Calculated properties

When a (001) film of CaO2 (about 14 Å thick, with Ba for the outermost Ca) is calculated with HISS, the calculated smallest valence-to-conduction band gap at the same k-point is 2.914 eV.
When a two-dimensional (2D) nanosheet of Na₂HfI₆ (R3̄) (2 ML) is calculated with rev-vdW-DF2, the calculated smallest valence-to-conduction band gap at the same k-point is 2.423 eV.
We ran r2SCAN on the (010) facet of LiLa₂O₃H (Immm) (t_film = 9.3 Å) and found that its calculated smallest valence-to-conduction band gap at the same k-point is 2.303 eV.
When a sheet of Mo2SSe2Te (Cm) (1 layer) is calculated with HSE06+D3, the calculated smallest valence-to-conduction band gap at the same k-point is 1.936 eV.
When the (010) surface of alpha-PbO2 (Pbcn) (8.9 Å film) is calculated with r2SCAN+rVV10, the calculated smallest valence-to-conduction band gap at the same k-point is 0.681 eV.
When Rb₂LiAs (Cmcm) is calculated with HSE06, the calculated smallest valence-to-conduction band gap at the same k-point is 1.402 eV.
We ran HSE06 on the (010) facet of PbHfO₃ (P2₁/m) (t_film = 5.1 Å) and found that its calculated smallest valence-to-conduction band gap at the same k-point is 4.412 eV. Experiment gives bulk PbHfO3 (perovskite, Pbam) a band gap of 3.4 eV (optical measurement).
We ran HSE06 on Ga₂Si₂O₇ (P2₁/c) and found that its calculated smallest valence-to-conduction band gap at the same k-point is 5.844 eV.
We ran HSE06 on the (112̄0) facet of BaRh₂Zn (R3m) (t_film = 4.4 Å) (remark: doubtful) and found that its calculated smallest valence-to-conduction band gap at the same k-point is 0.463 eV.
When Pb₅SnS₆ (C2/m) is calculated with r2SCAN+rVV10, the calculated smallest valence-to-conduction band gap at the same k-point is 0.298 eV.
When the (100) facet of Cs₂SnCl₂I₂ (I4/mmm) (t_film = 13.8 Å) is calculated with HSE12s, the calculated smallest valence-to-conduction band gap at the same k-point is 2.436 eV. As measured, bulk Cs2SnCl2I2 (I4/mmm) has an optical gap of 2.62 eV.
When the (112̄0) facet of MgCdZnSe₃ (P3m1) (t_film = 4.2 Å) is calculated with HISS, the calculated smallest valence-to-conduction band gap at the same k-point is 3.713 eV.
We ran r2SCAN on La₂LuScO₆ (P3m1) and found that its calculated smallest valence-to-conduction band gap at the same k-point is 4.171 eV.
When the (100) facet of ordered GaAs₀.₅Sb₀.₅ (Pmn2₁) (t_film = 4.2 Å) is calculated with HSE06, the calculated smallest valence-to-conduction band gap at the same k-point is 2.088 eV. In the lab, bulk GaAs0.5Sb0.5 (alloy, F-43m) shows a band gap of 0.81 eV.
We ran PBEsol on the (010) facet of Cs₂BaCd₂O₄ (C2/m) (t_film = 7.9 Å) and found that its calculated smallest valence-to-conduction band gap at the same k-point is 1.784 eV.
When a two-dimensional (2D) nanosheet of Nb₃TeI₇ (P3m1) (number of layers: 1) is calculated with rVV10, the calculated smallest valence-to-conduction band gap at the same k-point is 0.601 eV.
When the (100) facet of Zr₂TiO₆ (P4₂/mnm) (t_film = 9.5 Å) is calculated with LDA, the calculated smallest valence-to-conduction band gap at the same k-point is 2.858 eV.